Calculated properties

DFT-PBEsol run on rhombohedral NaTaN2 (#166), +1.5% biaxial strain parallel to (0001) (remark: without LO-TO splitting) finished: maximum zone-center phonon frequency (no LO-TO splitting) = 648 1/cm
DFT-PBEsol run on CsCl-type MnPd (remark: not the ground state; without LO-TO splitting) finished: maximum zone-center phonon frequency (no LO-TO splitting) = 207 1/cm
DFT-PBEsol run on enargite-type Cu3PS4, +6.75% [100]/[001] shear strain (remark: without LO-TO splitting) finished: maximum zone-center phonon frequency (no LO-TO splitting) = 489 1/cm [measured: unstrained Cu3PS4 (Pmn21): highest zone-centre phonon 539 cm⁻¹ (298 K, A' mode, IR and Raman)]
rev-vdW-DF2 run on trigonal SiH (#164), -2% biaxial strain parallel to (0001) (remark: without LO-TO splitting) finished: maximum zone-center phonon frequency (no LO-TO splitting) = 2123 1/cm
DFT-PBEsol run on trigonal NbMo2 (#164), +2.4% biaxial strain parallel to (0001) (remark: without LO-TO splitting) finished: maximum zone-center phonon frequency (no LO-TO splitting) = 225 1/cm
SevenNet-0 (machine-learned potential) run on YGaO3 (R-3c) (remark: without LO-TO splitting) finished: maximum zone-center phonon frequency (no LO-TO splitting) = 660 1/cm
MACE-MPA-0 (machine-learned potential) run on monoclinic WTa2Ge2Si4 (#5) (remark: without LO-TO splitting) finished: maximum zone-center phonon frequency (no LO-TO splitting) = 357 1/cm
DFT (LDA) run on tetragonal In2PSb (#115) (remark: without LO-TO splitting) finished: maximum zone-center phonon frequency (no LO-TO splitting) = 287 1/cm
DFT (LDA) run on tetragonal InLiO (#123), (110) in-plane biaxial strain of +1.6%, no out-of-plane cell relaxation (remark: without LO-TO splitting) finished: maximum zone-center phonon frequency (no LO-TO splitting) = 371 1/cm
GFN1-xTB (tight binding) run on AgCl (P63mc) (remark: without LO-TO splitting) finished: maximum zone-center phonon frequency (no LO-TO splitting) = 225 1/cm [measured: AgCl (Fm-3m): highest zone-centre phonon 105 cm⁻¹ (290 K, far-infrared reflection)]
rev-vdW-DF2 run on trigonal Pb2Bi2Se5 (#164) (remark: without LO-TO splitting) finished: maximum zone-center phonon frequency (no LO-TO splitting) = 165 1/cm
vdW-DF-cx run on orthorhombic CaBr2, -2.4% biaxial strain parallel to (100) (remark: without LO-TO splitting) finished: maximum zone-center phonon frequency (no LO-TO splitting) = 230 1/cm
DFT (LDA) run on rhombohedral SnHgSTe (#160) (remark: without LO-TO splitting) finished: maximum zone-center phonon frequency (no LO-TO splitting) = 238 1/cm
Tersoff (force field) run on Ge3Si (P63mc), -1.6% biaxial strain in the (0001) plane (remark: without LO-TO splitting) finished: maximum zone-center phonon frequency (no LO-TO splitting) = 444 1/cm
SevenNet-l3i5 (machine-learned potential) run on tetragonal Mg2SnPCl3 (#123) (remark: without LO-TO splitting) finished: maximum zone-center phonon frequency (no LO-TO splitting) = 268 1/cm
vdW-DF-cx run on hexagonal TlIn2 (#191), lattice fixed to that of TlBi2 (remark: doubtful: differences from other cells or methods may come from unequal k-meshes, smearings or other settings; without LO-TO splitting) finished: maximum zone-center phonon frequency (no LO-TO splitting) = 69 1/cm
DFT-PBEsol run on cubic InSb (#205) (remark: without LO-TO splitting) finished: maximum zone-center phonon frequency (no LO-TO splitting) = 168 1/cm [measured: InSb (zincblende, F-43m): highest zone-centre phonon 179.6 cm⁻¹ (300 K, polarized micro-Raman)]
Stillinger-Weber (force field) run on CdZnSeTe (Pmm2), -1.6% biaxial strain in the (100) plane (remark: without LO-TO splitting) finished: maximum zone-center phonon frequency (no LO-TO splitting) = 302 1/cm
rigid-ion Morse (force field) run on orthorhombic MgZnO2 (#26), uniaxially strained by +1% along [100] (remark: without LO-TO splitting) finished: maximum zone-center phonon frequency (no LO-TO splitting) = 639 1/cm
PET-OMat-S (machine-learned potential) run on ScInAl2N4 (P4/mmm) (remark: without LO-TO splitting) finished: maximum zone-center phonon frequency (no LO-TO splitting) = 728 1/cm
DFT-PBE run on cubic Cs2LiGaCl6 (#225) (remark: without LO-TO splitting) finished: maximum zone-center phonon frequency (no LO-TO splitting) = 259 1/cm
SevenNet-l3i5 (machine-learned potential) run on monoclinic IrPdNi2Si4 (#6) (remark: without LO-TO splitting) finished: maximum zone-center phonon frequency (no LO-TO splitting) = 370 1/cm
DFT (LDA) run on HfS2 (P-3m1), on the lattice of PtS2 (remark: without LO-TO splitting) finished: maximum zone-center phonon frequency (no LO-TO splitting) = 437 1/cm [measured: unstrained HfS2 (1T, P-3m1): highest zone-centre phonon 340.2 cm⁻¹ (300 K, Raman scattering)]
SCAN run on GeS2, 2D sheet, biaxial in-plane strain ε = +1.6% (remark: doubtful: the result may have an error that comes from the set-up or the analysis; without LO-TO splitting) finished: maximum zone-center phonon frequency (no LO-TO splitting) = 460 1/cm